First-principles data

When InPaN2 (space group #166) is calculated with r²SCAN, the density is 8.57 g/cm³, the energy above competing phases is 323 meV/atom and the cohesive energy is 5.57 eV/atom.
We ran HSE on gallium monosulfide (space group #160) and found that its calculated band gap is 2.6 eV. As measured, GaS (3-layer polytype, R3m) has a band gap of 2.53 eV (nanostructure, optical).
We ran r2SCAN+rVV10 on BaSb2(PO4)4 (space group #148) and found that its volume is 13 Å³ per atom.
We ran r2SCAN+rVV10 on the (111) surface of Ag2HgGeTeSe3 (space group #8) and found that its surface energy is 0.4 J/m².